{"formula": "Cs4GaBr5", "sg": "I4", "xc": "HSE06 hybrid DFT", "ΔE_f [eV/atom]": -1.68}
{"formula": "CaPbCdO2Br2", "sg": "Cm, No. 8", "xc": "vdW-DF-C09", "ΔE_f [eV/atom]": -1.97}
{"formula": "Hf2ZrCN2", "sg": "P3m1", "xc": "TPSS", "remark": "doubtful: it includes the strain energy of another functional's geometry", "ΔE_f [eV/atom]": -1.64}
{"formula": "YHBrI", "sg": "R3m", "xc": "rev-vdW-DF2", "ΔE_f [eV/atom]": -1.62}
{"formula": "MgSi2O5", "sg": "Cmcm", "xc": "r2SCAN meta-GGA", "ΔE_f [eV/atom]": -2.81}
{"formula": "Ti2Cd", "sg": "I4/mmm", "xc": "r2SCAN meta-GGA", "ΔE_f [eV/atom]": -0.10}
{"formula": "HfCr2N", "sg": "P4/nmm", "xc": "r2SCAN meta-GGA", "ΔE_f [eV/atom]": -0.72}
{"formula": "HfZrTiTeSe5", "sg": "P1", "xc": "rVV10", "ΔE_f [eV/atom]": -1.13}
{"formula": "Hf4RhZn", "sg": "P4/mmm, No. 123", "xc": "r²SCAN+SOC", "ΔE_f [eV/atom]": -0.44}
{"formula": "MnZnSi", "sg": "I4/mmm, No. 139", "xc": "optB86b-vdW", "ΔE_f [eV/atom]": -0.07}
{"formula": "SiCN2", "sg": "Pmn21, No. 31", "xc": "RPA@r²SCAN", "ΔE_f [eV/atom]": 0.02}
{"formula": "Al2SeSI2", "sg": "P-1", "xc": "r²SCAN+D3(BJ)", "ΔE_f [eV/atom]": -1.08}
{"formula": "ordered CdSe0.8Te0.2", "sg": "R3m, No. 160", "xc": "DFT-LDA", "ΔE_f [eV/atom]": -0.49}
{"formula": "MgNiGa", "sg": "I4mm", "xc": "HSE06 hybrid DFT", "ΔE_f [eV/atom]": -0.31}
{"formula": "Ni2AgGa2", "sg": "P-3m1, No. 164", "xc": "HSE06 hybrid DFT", "ΔE_f [eV/atom]": -0.14}
{"formula": "GeSSe", "sg": "Cc, No. 9", "xc": "r2SCAN meta-GGA", "ΔE_f [eV/atom]": -0.36}
{"formula": "CaCl2", "sg": "Fm-3m", "xc": "PET-MAD-S 1.6 (machine-learned potential)", "ΔE_f [eV/atom]": -2.71, "measured": "CaCl2 (Pnnm): formation enthalpy = -795.4 kJ/mol (quoted from a thermochemical compilation)"}
{"formula": "AgSF6", "sg": "Fm-3m", "xc": "PET-MAD-S 1.6 (machine-learned potential)", "ΔE_f [eV/atom]": -1.45}
{"formula": "AuInPd", "sg": "R-3m", "xc": "DFT-LDA", "remark": "doubtful: it includes the strain energy of another functional's geometry", "ΔE_f [eV/atom]": -0.18}
{"formula": "CoNi2Zn3", "sg": "P4/mmm, No. 123", "xc": "DFT (PBEsol)", "ΔE_f [eV/atom]": -0.18}
{"formula": "TiNbWAl", "sg": "P4mm, No. 99", "xc": "HSE06 hybrid DFT", "remark": "doubtful: it includes the strain energy of another functional's geometry", "ΔE_f [eV/atom]": -0.27}
{"formula": "ordered In0.5Ga0.5Ni", "sg": "P4/mmm, No. 123", "xc": "DFT-LDA", "remark": "doubtful: it includes the strain energy of another functional's geometry", "ΔE_f [eV/atom]": -0.26}
{"formula": "Ir2CuAl", "sg": "P4mm, No. 99", "xc": "DFT (PBEsol)", "ΔE_f [eV/atom]": -0.19}
{"formula": "Sr3Al2O6", "sg": "I4/mmm", "xc": "DFT (PBEsol)", "ΔE_f [eV/atom]": -2.99, "measured": "Sr3Al2O6 (Pa-3): formation enthalpy = -844.79 kcal/mol (298 K)"}